DFT results

We ran PBE+D3(BJ) on WMoS₂Se₂ in P6̄m2 and found that its unit-cell parameter a is 3.214 angstrom and its lattice constant c is 12.41 angstrom.

We ran PBE on Ga₃PAsSb in Imm2 and found that its modulus of rigidity (Hill average) is 37.49 GPa and its modulus of elasticity (Hill average) is 92.20 GPa.

We ran PET-OMAD-S (machine-learned potential) on Al4AsP3 in P-43m and found that its atomic volume is 21.0 Å3/atom.

We ran HSE06@PBE on a (010)-oriented SiSn surface in Amm2 (16.9-Å-thick slab passivated with hydrogen) and found that its computed energy gap is 1.31 eV.

When CdFe₂Sb₂P₆O₂₄ in R3̄ is calculated with LDA, the highest spin magnetic moment among all atomic sites is 4.165 μB.

We ran r²SCAN on the V(Si)⁰ defect (next to 3 Co, 1 Ni and 6 Si) in TiCoNiSi₆ in P3m1 (cell size N_atoms = 36) and found that its DOS near EF (about ±0.4 eV) is 0.322 states/eV per atom.

When rhombohedral bismuth triiodide is calculated with PBE+D3(BJ), the unit-cell parameter a is 7.525 angstrom, the lattice constant c is 20.64 angstrom, the ρ is 5.806 g/cc, the average nearest-neighbor distance is 3.089 angstrom and the mean nearest-neighbour (NN) distance of bismuth for a coordination number of 6 is 3.096 angstrom. Experimentally, it has a = 7.525, c = 20.72 Å (rhombohedral layered, hexagonal setting, X-ray diffraction) and a density of 5.7 g/cm³ (293 K).

We ran PET-OMAD-S (machine-learned potential) on In₂Ga₂As₃Sb in Cm and found that its frequency of the lowest Γ-point optical mode (negative values denote imaginary frequencies) is 34.52 cm⁻¹.

We ran PBEsol on a (100)-oriented Rh₃Te₂ surface in Cmcm (5.5 Å thick film) and found that its DOS near EF (about ±0.2 eV) is 1.034 states/eV per atom.

When a (110)-oriented Ga₂Cu surface in Fm3̄m (10.2 Å thick film) is calculated with MACE-MPA-0 (machine-learned potential), the γ_surf is 0.75 J m⁻².

When a two-dimensional crystal of ZrSnS₄ in P2/m (3 ML) is calculated with r²SCAN+rVV10, the computed lowest direct band-gap energy E_dir is 1.214 eV.

When a (110)-oriented alpha-cesium chloride surface (11.2 Å thick film) is calculated with r²SCAN, the computed lowest direct band-gap energy E_dir is 5.141 eV. When bulk CsCl (Pm-3m) is measured, the band gap is 8.3 eV.

We ran PBE on a two-dimensional crystal of Bi₃SbTe₄Se₂ (remark: doubtful: it includes the strain energy of another functional's geometry) and found that its ΔHf is -0.23 eV atom⁻¹.

When GeSb2SeTe3 in R3m is calculated with LDA, the computed lowest direct band-gap energy E_dir is 0.307 eV.

We ran r²SCAN on Ti2Mo2CN in I-4m2 and found that its DOS near EF (about ±0.4 eV) is 0.686 states/eV per atom.

We ran PBEsol on Cs₂NaFeF₆ in Fm3̄m and found that its unit-cell parameter a is 8.700 angstrom, its ρ is 4.626 g/cc, its average nearest-neighbor distance is 2.233 angstrom and its minimum distance between any two atoms is 1.969 angstrom. Experimentally, Cs2NaFeF6 (Fm-3m) has a = 8.739 Å (diffraction).